DFT results

Compound & Space group & System & measured & Functional & Result \\
\hline
tetragonal Cd$_2$HgTe$_3$ & #119 & - & - & PBE & average volume per atom 36.2 A^3/atom \\
cubic Sb$_2$Hf$_2$O$_7$ & #227 & - & - & SevenNet-0 (machine-learned potential) & isotropic aggregate V$_P$ 5.657 km/s; transverse elastic wave velocity in the polycrystal 2.966 km/s; Θ$_D$ (elastic) 413.7 K \\
WMoO6 & P4mm & -1% biaxial strain in the (001) plane & - & PBEsol0 & calculated lowest direct band-gap energy E$_{dir}$ 1.877 eV \\
rhombohedral YScAl$_2$O$_6$ & #146 & - & - & PBEsol & a-axis lattice constant 5.191 angstrom; length of lattice vector c 13.57 angstrom; D$_{calc}$ 4.466 g/cm³; average nearest-neighbor distance ⟨d$_{NN}$⟩ 1.971 angstrom \\
tetragonal CaBGeP & #129 & - & - & MACE-MPA-0 (machine-learned potential) & lowest zone-center optical phonon frequency (negative if imaginary) 44.39 cm^-1 \\
rhombohedral CsNaO$_8$I$_2$ & #166 & - & - & PBE & CBM effective mass 0.62 m_e \\
tetragonal Sr$_2$TiPbO$_6$ & #123 & - & - & PBE & average volume per atom 14.0 A^3/atom \\
hexagonal ZrTiVN & #187 & - & - & WC & calculated band gap E$_g$ 0.00 eV \\
monoclinic MgZnW$_2$O$_8$ & #3 & +1% equibiaxial strain in (001) & - & PBEsol & CBM effective mass 1.51 m_e \\
hexagonal TbYAl$_4$ & #191 & +1.2% equibiaxial strain in (11$\bar{2}$0) & - & PBEsol & average DOS within approximately ±0.2 eV of the Fermi level 1.563 states/eV per atom; spin polarization near E$_F$ -72.76 %; maximum atom-resolved spin moment 5.955 μ_B; energy difference ΔE with respect to the unstrained lattice 2.275 meV per atom; mean in-plane stress (negative in compression) 1.807 GPa \\
trigonal Al$_2$SbAs & #156 & - & - & PET-OMat-S (machine-learned potential) & C$_{44}$ 27.20 GPa; Poisson's ratio (Hill) 0.263; Vickers hardness H$_V$ from an empirical formula 4.834 GPa; isotropic aggregate V$_P$ 5.060 km/s; transverse elastic wave velocity in the polycrystal 2.871 km/s; Θ$_D$ (elastic) 317.6 K \\
cubic K$_3$LiO$_2$ & #224 & - & - & HSE06 & calculated lowest direct band-gap energy E$_{dir}$ 2.957 eV \\
orthorhombic NbMo$_3$S$_8$ & #25 & - & - & PBE+D3(BJ) & average DOS within approximately ±0.4 eV of the Fermi level 0.240 states/eV per atom \\
Ba2PbGeF12 & C2/m & -3% uniaxial strain along [010] & - & PET-MAD-S 1.6 (machine-learned potential) & energy difference ΔE with respect to the unstrained lattice 2.572 meV per atom; uniaxial stress (tension positive) -1.819 GPa \\
orthorhombic TiTa$_2$MoAl$_8$ & #44 & - & - & PET-OMAD-S (machine-learned potential) & bulk elastic modulus 128 GPa \\
KF & Fm-3m & +2% uniaxial strain along [001] & unstrained KF (Fm-3m): volume 19.11 Å³/atom (diffraction) & PET-OMAD-S+D3(BJ) (machine-learned potential) & average volume per atom 18.1 A^3/atom \\